First-principles data

Formula & Symmetry & System & Method & Remark & Mean atomic volume [Å^3/atom] & lab value \\
\hline
Mo1 O9 Re2 & P4/mmm & -1% uniaxial strain along [110] & MACE-MPA-0 (machine-learned potential) & - & 14 & - \\
Hf1 Lu1 & P-6m2 & - & PET-OMat-S (machine-learned potential) & - & 25 & - \\
CoPdGe & P4/nmm & - & PET-OMat-S (machine-learned potential) & - & 14 & - \\
Be1 S2 Zn1 & P3m1 & - & MACE-MPA-0 (machine-learned potential) & - & 17 & - \\
CsLiCrO4 & F-43m & -3% biaxial strain in the (111) plane & PET-MAD-S 1.6 (machine-learned potential) & - & 18 & - \\
Co5 Fe6 Ni1 & Cmmm & +2% biaxial strain in the (100) plane & PET-OMat-S (machine-learned potential) & - & 12 & - \\
SnSi3CGe3 & Amm2 & +1% uniaxial strain along [010] & PET-OMat-S (machine-learned potential) & - & 19 & - \\
GdGa & Cmcm & - & DFT (PBEsol) & - & 24 & - \\
Nb1 P3 Ta1 W1 & Cm & - & DFT (PBEsol) & - & 15 & - \\
Ca1 Mo6 S8 & R-3 & +1.6% uniaxial strain along [0001] & DFT (PBEsol) & - & 18 & - \\
CrWB2 & Amm2 & - & DFT (PBEsol) & - & 9 & - \\
As1 Ga2 In2 P3 & R3m & - & DFT (PBEsol) & - & 23 & - \\
Ge1 Hf1 O4 & I-4m2 & - & MACE-MPA-0 (machine-learned potential) & - & 13 & Ge1 Hf1 O4 (I41/a): volume 10.34 Å³/atom (diffraction) \\
Co1 Fe3 Ni5 Pt3 & Pmm2 & - & EAM (force field) & - & 12 & - \\
N2 O1 Si1 Ti1 & Cc & - & MACE-MPA-0+D3(BJ) (machine-learned potential) & doubtful: it relaxed to a cell whose proportions differ from the given one's by over 8% & 13 & - \\
CsPbI2Br & Pmmm & started as P21/m & DFT (PBEsol) & - & 44 & CsPbI2Br (P21/m): volume 48.16 Å³/atom (295 K, diffraction) \\
In1 Mg1 & R-3m & - & DFT (PBEsol) & - & 23 & In1 Mg1 (P4/mmm): volume 23.03 Å³/atom (diffraction) \\
moissanite-6H (SiC) & - & +1.6% biaxial strain in the (0001) plane & GFN1-xTB (tight binding) & - & 12 & unstrained SiC (6-layer polytype, P63mc): volume 10.36 Å³/atom (diffraction) \\
Ba1 Ni1 S2 & P4/nmm & - & vdW-DF2 & - & 24 & volume 21.82 Å³/atom (diffraction) \\
Nb$_{2}$CGe MAX phase & - & - & SevenNet-0 (machine-learned potential) & - & 15 & - \\
Pd & Fm-3m & - & DFT (PBE) & - & 15 & volume 14.71 Å³/atom (diffraction) \\
Mo1 Na1 O1 S1 & R3m & -1% biaxial strain in the (0001) plane & r2SCAN+D3(BJ)-ATM & - & 13 & - \\
Au1 Na4 Tl3 & P-4m2 & - & DFT (PBE) & - & 26 & - \\
As2 S6 Sn1 Tl2 & P-3 & +2.4% biaxial strain in the (0001) plane & DFT (r2SCAN) & - & 27 & unstrained As2 S6 Sn1 Tl2 (P-3): volume 25.17 Å³/atom (diffraction) \\
Al1 N3 Nb2 & C2/m & - & PET-MAD-S 1.6 (machine-learned potential) & - & 10 & - \\
Ba1 Mn2 O6 Sn1 & P4/mmm & at 1.5 GPa & DFT (PBEsol) & - & 11 & - \\
Ga1 Sb1 & P4/mmm & - & PBE+D3(BJ) & - & 24 & - \\
L12 TiPt3 & Pm-3m & - & DFT (PBEsol) & - & 15 & volume 14.80 Å³/atom (diffraction) \\
CoNiSi4 & R-3m & -2.4% uniaxial strain along [0001] & GFN1-xTB (tight binding) & - & 14 & - \\
GaAlAs2 & Cm & -0.8% uniaxial strain along [100] & DFT (PBEsol) & - & 23 & - \\
PbSrHf2O6 & P4mm & - & DFT (PBE) & - & 15 & - \\
Bi1 F2 H1 & P4/mmm & - & SevenNet-l3i5 (machine-learned potential) & - & 22 & - \\